{"compound": "ordered In₀.₂₅Ga₀.₇₅Te₀.₂₅Se₀.₇₅", "space_group": "P3m1", "system": "Sb_Se (site 2 of 3), 1 in every 12 substituted", "method": "r2SCAN+rVV10", "remark": "doubtful: the moment doesn't fit the electron count, so bands are partly filled on this k-mesh", "theoretical widest gap near the Fermi level [eV]": 0.486, "theoretical gap between filled and empty levels [eV]": 0.000}
{"compound": "molybdenum trioxide-II", "space_group": "P2₁/m", "system": "Ru_Mo, 1 in every 8 substituted", "method": "HISS", "theoretical widest gap near the Fermi level [eV]": 2.977, "theoretical gap between filled and empty levels [eV]": 2.977, "net spin moment of the cell [μB]": 2, "largest spin moment on one atom [μB]": 0.803, "experiment": "undoped MoO3 (orthorhombic alpha-MoO3, Pnma): band gap 3.2 eV"}
{"compound": "γ-InSe", "space_group": "R3m", "system": "Be substituting for In (site 1 of 2), 1 in 14", "method": "TASK", "theoretical widest gap near the Fermi level [eV]": 0.993, "theoretical gap between filled and empty levels [eV]": 0.000, "experiment": "undoped InSe (rhombohedral, R3m): band gap 1.32 eV (indirect)"}
{"compound": "Cd₂Hg₃ZnS₆", "space_group": "P3m1", "system": "Cl_S (site 5 of 6), 1 in every 24 substituted", "method": "r2SCAN+D4", "theoretical widest gap near the Fermi level [eV]": 0.457, "theoretical gap between filled and empty levels [eV]": 0.000}
{"compound": "RbLiSnF6", "space_group": "P312", "system": "neutral F vacancy, 27-atom cell", "method": "r²SCAN", "theoretical widest gap near the Fermi level [eV]": 3.357, "theoretical gap between filled and empty levels [eV]": 1.400}
{"compound": "Zn₆Se₅Te", "space_group": "Cm", "system": "P_Se (site 3 of 5), 1 in every 15 substituted", "method": "PBEsol", "theoretical widest gap near the Fermi level [eV]": 0.980, "theoretical gap between filled and empty levels [eV]": 0.000}
{"compound": "NaC₄N₃ (sodium tricyanomethanide)", "space_group": "P-1", "method": "HSE06", "theoretical widest gap near the Fermi level [eV]": 4.869, "theoretical gap between filled and empty levels [eV]": 4.869}
{"compound": "ordered In₀.₄Ga₀.₆P₀.₂As₀.₈", "space_group": "Cm", "method": "HLE16", "theoretical widest gap near the Fermi level [eV]": 0.478, "theoretical gap between filled and empty levels [eV]": 0.478}
{"compound": "Sr₄As₂Te", "space_group": "I4₁/amd", "system": "Sn_As, 1 in every 8 substituted", "method": "PBEsol", "theoretical widest gap near the Fermi level [eV]": 0.227, "theoretical gap between filled and empty levels [eV]": 0.000}
{"compound": "Ag₃VTe₄", "space_group": "P-43m", "system": "Bi_Te, Bi doping level: 12.5%", "method": "HSE06", "theoretical widest gap near the Fermi level [eV]": 0.928, "theoretical gap between filled and empty levels [eV]": 0.000}
{"compound": "ZrSn4S4Se6", "space_group": "P3m1", "system": "neutral S vacancy (site 3 of 4), 45-atom cell", "method": "r2SCAN+rVV10", "theoretical widest gap near the Fermi level [eV]": 0.794, "theoretical gap between filled and empty levels [eV]": 0.794}
{"compound": "K₃Ag₃Sb₂", "space_group": "R-3m", "system": "Ge_Sb, 1 in every 8 substituted", "method": "DD-RSH-CAM", "theoretical widest gap near the Fermi level [eV]": 1.034, "theoretical gap between filled and empty levels [eV]": 0.000, "net spin moment of the cell [μB]": 1, "largest spin moment on one atom [μB]": 0.274}